Computed values

| crystal | symmetry | system | experiment | functional | remark | result |
|---|---|---|---|---|---|---|
| TiWCr<sub>2</sub>N<sub>2</sub> | P4mm, no. 99 | (110) face, 6.2 Å film | - | r2SCAN+rVV10 | - | work function 4.05 eV |
| BiNbO<sub>4</sub> | P-1, no. 2 | Pt-on-Bi substitution (7-fold site), 25% Pt | undoped BiNbO4 (P-1): band gap 3.36 eV (powder, diffuse reflectance) | HSE06 hybrid DFT | - | calculated widest gap near the Fermi level 1.982 eV; calculated gap between filled and empty levels 1.526 eV; net spin moment of the cell 1 μB; largest spin moment on one atom 0.483 μB |
| Mg<sub>2</sub>Pd<sub>5</sub>Al | Pbam, no. 55 | (100) face, 8.1 Å film | - | DFT (PBEsol) | - | surface energy 1.74 J/m² |
| Ba<sub>2</sub>HfO<sub>4</sub> | I4/mmm, no. 139 | - | - | DFT (PBEsol) | - | energy of formation -3.22 eV per atom |
| SrNiH<sub>6</sub> | R-3m, no. 166 | - | - | DFT (PBEsol) | - | bulk modulus 41 GPa |
| SmCuSi | P6<sub>3</sub>/mmc, no. 194 | (11-20) face, 4.1 Å film | - | DFT (PBEsol) | - | work function 3.60 eV |
| HgBi<sub>2</sub> | P-3m1, no. 164 | - | - | PBEsol+D3(BJ) | doubtful | mean Fermi velocity 6.537 10⁵ m/s |
| InAl<sub>3</sub>Sb<sub>3</sub>As | P1, no. 1 | - | - | r2SCAN+SOC | - | calculated band gap 0.92 eV |